Simulation summary

formula; symmetry; system; method; remark; result; experimental value
SnTi₃O₈; R3̄, rhombohedral; -; PBE; doubtful: it includes the strain energy of another functional's geometry; alloy formation enthalpy from the Pa3̄ parent compounds SnO₂ and TiO₂ 4.196 meV atom⁻¹; -
B4N3P; Cm; -; r²SCAN; -; harmonic mean of the directional hole effective masses 0.312 m_0; -
MgZnSi2N4; P21; neutral N vacancy (site 4 of 4), 32-atom cell, from the pure elements; MACE-MPA-0 (machine-learned potential); -; defect formation energy 4.66 eV; -
Fe2CoAl; P4/mmm; (110) surface, 3.8 Å film; EAM (force field); -; surface energy σ 1.57 J/m²; -
AgCo; P6̄m2, hexagonal; (112̄0) surface plane, 8.0 Å thick; PBEsol; -; magnetization M 0.84 μB/atom; -
ScGaAlInO6; R3; -; SevenNet-l3i5 (machine-learned potential); -; E_f -2.44 eV per atom; -
crednerite MnCuO₂; -; -; PBEsol; not the ground state; "DOS near EF (about ±0.4 eV) 0.198 states/eV per atom; DOS spin polarization near EF 34.36 %; largest local magnetic moment (spin contribution) 3.175 μ_B"; ordered moment = 3.03 μB (for Mn, 4 K, neutron powder diffraction)
NaTl-type CdLi; Fd3̄m, cubic; (111) surface plane, 15.5 Å thick; PBE; -; WF 3.10 eV; -
Ta; -; (110) slab, about 9 Å thick, with niobium in place of the outermost tantalum; PBE; -; "mean NN distance 2.781 angstrom; vertical distance between the top and bottom atoms 6.807 angstrom; minimum distance d_min from a substitution site to any atom in the rest of the slab 2.781 angstrom"; -
ordered Ge₀.₂₅Si₀.₇₅; R3m, rhombohedral; (112̄0) surface plane, hydrogen-terminated film, 5.8 Å thick; PBE; -; ionisation energy 4.78 eV; -
CdSb₄; P2₁/c, monoclinic; (001) surface plane, 18.1 Å thick; PBE; -; WF 4.74 eV; -
AgNa₃O₂; R3̄c, rhombohedral; -; PBE; -; volume per atom 16.6 Å³ per atom; AgNa3O2 (Ibam): volume = 14.68 Å³/atom (diffraction)
Ti₃Hg; Pm3̄m, cubic; Zn_Hg, substituted fraction x = 1/8; LDA; -; substitution energy E_sub 0.04 eV; -
NaBiS2; Fdd2; (010) surface, 8.7 Å film; PBE; doubtful: it includes the strain energy of another functional's geometry; surface energy σ 0.24 J/m²; -
ordered Ge₀.₂₅Si₀.₇₅O₂; C2, monoclinic; B_Si (site 1 of 2), substituted fraction x = 1/6; r²SCAN; -; "unit-cell parameter a 6.922 angstrom; lattice parameter b 6.949 angstrom; unit cell dimension c 6.751 angstrom; mean dopant–neighbour distance over the 4 closest atoms 1.453 angstrom; volume change per atom -5.817 %"; -
HfZrO4; I-4m2; (100) surface, 8.0 Å film; PBE; -; "mean NN distance 2.002 angstrom; slab thickness between the outermost nuclei 6.282 angstrom; shortest interatomic distance 1.942 angstrom"; -